Calculated properties

Crystal, Space group, System, Theory, Remark, Result, measured
monoclinic CuS₃SrY, P2₁/m, -, HISS, -, calculated smallest direct gap 2.066 eV, -
(112̄0)-oriented rhombohedral BeS₅Zn₄ surface, R3m, 5.6 Å thick film, hybrid DFT (HSE06), -, calculated smallest direct gap 3.736 eV, -
monoclinic Mg₃S₅SeZn₃, Cm, -, HSE12, -, calculated smallest direct gap 3.973 eV; hole mass (harmonic mean over directions) 0.520 m_e, -
Cs2SrSn2Se4, C2/m, -, hybrid DFT (HSE06), -, calculated smallest direct gap 1.325 eV; hole mass (harmonic mean over directions) 0.575 m_e, -
Sc2Se3, R-3m, -, r²SCAN+D3(BJ), -, calculated smallest direct gap 2.132 eV, Sc2Se3 (Fddd): band gap 2.13 eV
(101̄1)-oriented trigonal Be₂MgN₂ surface, P3̄m1, 13.6 Å thick film, TASK, doubtful, calculated smallest direct gap 3.598 eV, -
monoclinic RhSbSe₄, C2/m, "atomically thin sheet, 2 layers thick", rVV10, -, calculated smallest direct gap 0.681 eV, -
orthorhombic I₃K₂Na, Immm, -, PBEsol+D3(BJ), -, calculated smallest direct gap 3.460 eV, -
monoclinic Hf₂S₈SnZr, C2/m, "atomically thin sheet, 3 layers thick", rVV10, -, calculated smallest direct gap 1.145 eV, -
alpha-Ga2O3, R-3c, "(11-20) surface, 10.0 Å film", DFT (LDA), -, calculated smallest direct gap 1.590 eV, "bulk Ga2O3 (α (corundum), R-3c): smallest direct gap 5.3 eV"
monoclinic Ga₂InP₂Sb, Cm, -, vdW-DF, -, calculated smallest direct gap 0.498 eV, -
In2PAs, Cm, -, hybrid DFT (HSE06), -, calculated smallest direct gap 0.822 eV, -
W2S3Te, P2/m, "sheet, 3 layers", r²SCAN+D3(BJ), -, calculated smallest direct gap 1.514 eV, -
(100)-oriented monoclinic BrCs₅H₄ surface, C2/m, 13.2 Å thick film, hybrid DFT (HSE06), -, calculated smallest direct gap 3.123 eV, -
(112̄0)-oriented trigonal Cd₂MgS₂Te surface, P3m1, 10.6 Å thick film, HISS+SOC, -, calculated smallest direct gap 2.300 eV, -
SrO, P63/mmc, "(10-11) surface, 9.0 Å film", DFT (PBEsol), -, calculated smallest direct gap 1.889 eV, "bulk SrO (NaCl structure, Fm-3m): smallest direct gap 5.79 eV (2 K, at X)"
(112̄0)-oriented trigonal As₂Be₂LiNa surface, P3̄m1, 9.5 Å thick film, hybrid DFT (HSE06), -, calculated smallest direct gap 1.851 eV, -
SiS, Cmc21, -, r²SCAN+D3(BJ), -, calculated smallest direct gap 0.368 eV, -
β-cuprous iodide, P3̄m1, "atomically thin sheet, 3 layers thick", HISS+SOC, -, calculated smallest direct gap 3.260 eV; hole mass (harmonic mean over directions) 0.383 m_e, bulk CuI (F-43m): band gap 3.12 eV
tetragonal WO3, P4/ncc, "(101) surface, 6.6 Å film", HSE03, -, calculated smallest direct gap 3.418 eV, "bulk WO3 (P21/c): smallest direct gap 3.5 eV (direct optical gap, photoelectrochemical)"
K2Pd3Te4, Fmmm, "(001) surface, 13.5 Å film", HSEsol, -, calculated smallest direct gap 1.232 eV, -
cubic BaKSb, F4̄3m, -, DFT (PBEsol), -, calculated smallest direct gap 1.325 eV, -
(110)-oriented monoclinic ordered In₀.₅Al₀.₅S surface, C2/m, 10.1 Å thick film, DFT (r2SCAN), -, calculated smallest direct gap 0.704 eV, -
(010)-oriented monoclinic Al₃As₃InSb surface, Cm, 8.3 Å thick film, DFT (PBEsol), -, calculated smallest direct gap 1.303 eV, -